Computed values

[MACE-MPA-0 (machine-learned potential)] Mn2TaB4 [Immm], P incorporated on the B sublattice (3-fold site), substitution level 1/20: ΔE_sub = 2.55 eV
[DFT (r2SCAN)] Zn2SiO4 [I-42d], Ca incorporated on the Zn sublattice, substitution level 1/8: calculated largest spacing between adjacent energy levels near the Fermi level = 3.457 eV, calculated occupied-unoccupied gap = 3.457 eV; vs measured: undoped Zn2SiO4 (willemite, R-3): band gap = 5.4 eV
[r2SCAN+SOC] Ru3Sn2S2 [R-3m], neutral Sn-on-Ru antisite, 28-atom cell, from the pure elements (remark: doubtful: it includes the strain energy of another functional's geometry): formation energy E_f = 1.10 eV
[hybrid DFT (HSE06)] Fe5Si(010) slab [Cmmm], 5.9 Å thick: total magnetic moment per atom = 2.28 μB/atom
[r2SCAN+rVV10] tetragonal antiperovskite Li2HOCl: calculated minimum vertical band gap = 6.203 eV
[hybrid DFT (HSE06)] Sn2CaK2S4(010) slab [C2/m], 4.0 Å thick: surface formation energy = 0.25 J/m^2
[hybrid DFT (HSE06)] CdZn7S6Te2 [Cm]: calculated largest spacing between adjacent energy levels near the Fermi level = 1.776 eV, calculated occupied-unoccupied gap = 1.776 eV
[OFR2] Cu2I3 [Cc], Hg incorporated on the Cu sublattice (site 2 of 2), substitution level 1/12: density of states within about 0.4 eV of the Fermi energy = 0.847 states/eV per atom
[DFT (PBEsol)] NiSrSi2, film, in (11-20) orientation,, ≈10-Å-thick layer, indices in the ordered crystal's lattice basis: length of lattice vector a = 6.170 Å, cell parameter along the b axis = 6.750 Å, average nearest-neighbour interatomic distance = 2.490 Å, thickness d from the bottommost to the topmost atom = 8.371 Å
[DFT (r2SCAN)] ZnAu2Pt [P4/mmm], Ni incorporated on the Au sublattice, substitution level 1/16: density of states within about 0.4 eV of the Fermi energy = 0.228 states/eV per atom
[DFT (r2SCAN)] LaZnGe [Cmcm]: atomic volume = 23.1 Å3/atom
[hybrid DFT (HSE06)] CaMnRuSi2 [I-4m2], Al substituting for Si, 1 in 10 (remark: doubtful: it includes the strain energy of another functional's geometry): ΔE_sub = 0.97 eV
[SevenNet-l3i5 (machine-learned potential)] PtVNb6 [I4/mmm], neutral vanadium-site vacancy, 32-atom host supercell, chemical potentials taken from the elemental phases: formation energy E_f = 1.40 eV
[MACE-MPA-0 (machine-learned potential)] Y2MgS3 [I4/mmm]: incompressibility = 86 GPa
[DFT (r2SCAN)] AgInBi [Immm], (100) surface, 4.2 Å film: workfunction = 4.59 eV
[hybrid DFT (HSE06)] CrRbS2O8 [P-3], P incorporated on the O sublattice (4-fold site), substitution level 1/24 (remark: doubtful): calculated largest spacing between adjacent energy levels near the Fermi level = 1.628 eV
[DFT (PBEsol)] BeCs4As2 [R-3m]: average electron effective mass = 0.29 m_0
[DFT (LDA)] MoWS4 [Cm]: calculated band-gap energy = 0.86 eV; vs measured: MoWS4 (alloy, P63/mmc): band gap = 1.4 eV (photoluminescence at ambient conditions)
[DFT (PBEsol)] Sn4Ag2Ni3Pd3 [P2/m], neutral Pd-site vacancy (14-fold site), 24-atom host supercell, chemical potentials taken from the elemental phases: formation energy E_f = 0.87 eV
[DFT (r2SCAN)] HfLaNO2 [I212121], neutral Hf-site vacancy, 30-atom host supercell: mean radial displacement of the defect's first coordination shell (positive outward) = 0.084 Å, largest atomic shift in the host crystal = 0.903 Å
[DFT (r2SCAN)] WTiZr3Si3 [P-6c2], Sc incorporated on the Ti sublattice, substitution level 1/4: density of states within about 0.4 eV of the Fermi energy = 0.556 states/eV per atom
[hybrid DFT (HSE06)] NiNa3F6 [P21/c], O incorporated on the F sublattice (site 2 of 3), substitution level 1/24: lattice volume change on a per-atom basis = 0.115 %
[hybrid DFT (HSE06)] CdCu2GeSe2Te2 [P1]: calculated band-gap energy = 0.85 eV
[hybrid DFT (HSE06)] Ti3Pd4 [I4/mmm], (001) surface, 10.2 Å film (remark: doubtful: it includes the strain energy of another functional's geometry): surface formation energy = 2.21 J/m^2
[r2SCAN+D3(BJ)-ATM] Y2BiO2 [I4/mmm]: density of states within about 0.4 eV of the Fermi energy = 0.119 states/eV per atom
[r2SCAN+D3(BJ)] Al2Mg2Se5 [P-3m1]: calculated minimum vertical band gap = 1.896 eV
[DFT (PBEsol)] Al3CoTa2 [R-3m], Hf incorporated on the Ta sublattice, substitution level 1/8: density of states within about 0.4 eV of the Fermi energy = 0.775 states/eV per atom
[DFT (PBEsol)] CuFrAs(010) slab [C2/m], 4.1 Å thick: workfunction = 2.97 eV
[r2SCAN+rVV10] Al2NiNb(110) slab [P4/mmm], 10.1 Å thick: density of states within about 0.2 eV of the Fermi energy = 0.431 states/eV per atom
[optB88-vdW] SnGe6Se3Te4 [Cm], Cu incorporated on the Sn sublattice, substitution level 1/4 (remark: doubtful: it includes the strain energy of another functional's geometry): ΔE_sub = 1.01 eV
[DFT (r2SCAN)] GaSrN(100) slab [P4/nmm], 13.2 Å thick: workfunction = 2.77 eV
[hybrid DFT (HSE06)] CrV2Ti(110) slab [P4/mmm], 4.1 Å thick: calculated band-gap energy = 0.00 eV